Simulation summary

Compound; Symmetry; expt.; Theory; Volume [Å³ per atom]
Lu₂LaF₃At₆; Cm, monoclinic; -; BEEF-vdW; 33.3
CuAgS; C2/m; CuAgS (Pmc21): volume = 17.63 Å³/atom (120 K, diffraction); vdW-DF-C09; 15.5